DFT results

rock-salt SrSe (Fm-3m, #225) | vdW-DF2 | lattice constant a 6.408 Å [measured: a = 6.232 Å (NaCl type)]
bixbyite Dy₂O₃ | MS2 | lattice constant a 10.542 Å [measured: a = 10.65 Å (D5_3 (bixbyite type), diffraction)]
ErAu (Pm-3m) | B3LYP | lattice constant a 3.601 Å [measured: a = 3.527 Å (diffraction)]
Cs₂ZnGe₃Se₈ (P2₁2₁2₁, #19) | r²SCAN | lattice constant a 7.634 Å | lattice constant b 13.046 Å | lattice constant c 17.853 Å [measured: a = 7.576, b = 12.619, c = 17.654 Å (293 K, diffraction, on the paper's own axes)]